formula	space group	system	experiment	method	remark	result
rhombohedral molybdenum disulphide	-	isolated sheet, 4-layer	-	PBE+D3(BJ)	-	cleavage energy 0.55 J/m²
Ta3B4	Immm	titanium on the tantalum site (Ti_Ta) (12-fold site), 1 out of 15	-	DFT (PBEsol)	-	a-axis length 3.117 angstrom; unit-cell parameter b 3.271 angstrom; unit-cell parameter c 13.96 angstrom; average bond length at the dopant site (12 nearest neighbors) 2.429 angstrom; atomic volume change ΔΩ/Ω_0 -0.466 %
HfTiGe2Si2	F222	(110) facet, 6.6 Å thin film	-	AM05	-	electronic density of states near the Fermi level (within about 0.2 eV) 0.467 states/eV per atom
CdZnSnO4	Pmma	-	-	DFT (PBEsol)	-	formation enthalpy -1.50 eV per atom
Ba4Ti2PtO10	Cmce	neutral oxygen-site vacancy (V_O) (next to 2 Ti), 34-atom cell, chemical potentials of the pure elements	-	SevenNet-0 (machine-learned potential)	-	E_form 3.27 eV
CoAg	P-6m2	-	-	DFT (PBE)	-	formation enthalpy 0.44 eV per atom
MgCdS2	P3m1	-	-	DFT (PBEsol)	-	atomic volume 23.7 A^3/atom
2H-SnS2	P-3m1	sheet, 1 layer	-	r2SCAN+D3(BJ)	-	directionally averaged hole effective mass (harmonic mean) 0.453 m0
PdSeO3 (palladium selenite)	-	neutral selenium-site vacancy (V_Se) in a sheet, supercell of 20 atoms	-	DFT (PBE)	doubtful	electron affinity (EA) 5.27 eV
Zn3Ga2GeO8	Cm	-	-	DFT (PBE)	-	mean Zn–neighbor distance (4 nearest neighbors) 2.047 angstrom
TaSiC2	P-4m2	-	-	MACE-MPA-0 (machine-learned potential)	-	atomic volume 12.1 A^3/atom
tetragonal SrTiO3	I4/mcm	(100) surface, 11.1 Å film	SrTiO3 (perovskite, Pm-3m): electron affinity 4.1 eV (single crystal)	DFT (PBE)	-	electron affinity (EA) 3.63 eV
PtCoOSe	R3m	(11-20) facet, 9.2 Å thin film	-	DFT (PBEsol)	-	electronic density of states near the Fermi level (within about 0.2 eV) 0.844 states/eV per atom
Heusler LiAg2Sn	-	(110) facet, 4.6 Å thin film	-	PET-OMAD-S (machine-learned potential)	-	surface energy 0.68 J/m²
Sb4SeTe5	Cm	(010) surface, 8.5 Å film	-	PET-OMat-S (machine-learned potential)	-	surface energy 0.18 J/m²
SiC (silicon carbide)	I-4m2	aluminum on the silicon site (Al_Si), +0.5% biaxial strain in the (001) plane, 1/16 doping	-	SevenNet-0 (machine-learned potential)	-	ΔE_sub 0.74 eV
AgCuIn4	I422	neutral indium on the copper site (In_Cu), 24-atom cell, chemical potentials of the pure elements	-	DFT-LDA	doubtful: it includes the strain energy of another functional's geometry	E_form -0.03 eV
Ga2NAs	R3m	(11-20) surface, 7.2 Å film	-	DFT (PBE)	doubtful: the cell isn't fully relaxed	valence band maximum below the vacuum level 4.42 eV
Na2MgSeS	I212121	-	-	PBEsol+D3(BJ)	-	formation enthalpy -1.17 eV per atom
HfNiSi2	Pmn2_1	-	-	DFT (PBE)	-	electronic density of states near the Fermi level (within about 0.2 eV) 0.294 states/eV per atom
ε-Cu3Sn	Pmmn	(100) surface, 8.5 Å film	-	r2SCAN meta-GGA	-	electronic density of states near the Fermi level (within about 0.2 eV) 0.301 states/eV per atom
Y2CN3Br	Cmmm	S substituting for N (next to 4 Y), 1 in 12	-	DFT (PBE)	-	a-axis length 9.319 angstrom; unit-cell parameter b 13.24 angstrom; unit-cell parameter c 3.905 angstrom; average bond length at the dopant site (4 nearest neighbors) 2.566 angstrom; atomic volume change ΔΩ/Ω_0 5.313 %
Al3In	Pm-3m	-	-	DFT-LDA	-	atomic volume 18.2 A^3/atom
NiAs-type AuSn	-	(11-20) facet, 8.6 Å thin film	-	rev-vdW-DF2	doubtful: it includes the strain energy of another functional's geometry	surface energy 0.77 J/m²
laurionite-type HPbOBr	-	(100) facet, 7.3 Å thin film	-	HSE06 hybrid DFT	-	calculated VBM–CBM gap 3.89 eV
SrCaIr3O8	R3m	-	-	DFT (PBE)	doubtful: it includes the strain energy of another functional's geometry	formation energy referenced to the R-3m phases of Ca2Ir3O8 and Sr2Ir3O8 4.020 meV atom⁻¹
WN (tungsten mononitride)	P6_3/mmc	-	-	r2SCAN meta-GGA	-	electronic density of states near the Fermi level (within about 0.4 eV) 0.311 states/eV per atom
LiC6	P6/mmm	(10-10) facet, 3.7 Å thin film	-	DFT (PBEsol)	-	surface energy 3.86 J/m²
SnSb2Te4	-	titanium on the antimony site (Ti_Sb) in a sheet, 1 out of 8	-	r2SCAN meta-GGA	-	a-axis length 4.327 angstrom; vertical height h between the lowest and highest atoms 11.14 angstrom; average bond length at the dopant site (6 nearest neighbors) 2.900 angstrom; per-atom area change ΔA/A_0 -0.806 %
PbPd2As2	P4/nmm	(100) surface, 4.4 Å film	-	DFT (PBE)	-	E_vac − E_F 4.41 eV
Fe2GaAs	P2_1	(100) facet, 9.1 Å thin film	-	DFT-LDA	doubtful	average distance from each atom to its closest neighbor 2.310 angstrom; slab thickness d between the centres of the outermost atoms 8.761 angstrom; minimum nearest-neighbour distance 2.259 angstrom
Al3GaP4	Cm	neutral P vacancy (site 2 of 4), 32-atom cell	-	DFT (PBEsol)	-	calculated widest band gap in the vicinity of the Fermi level 0.238 eV; calculated energy of the lowest unoccupied state relative to the highest occupied state 0.000 eV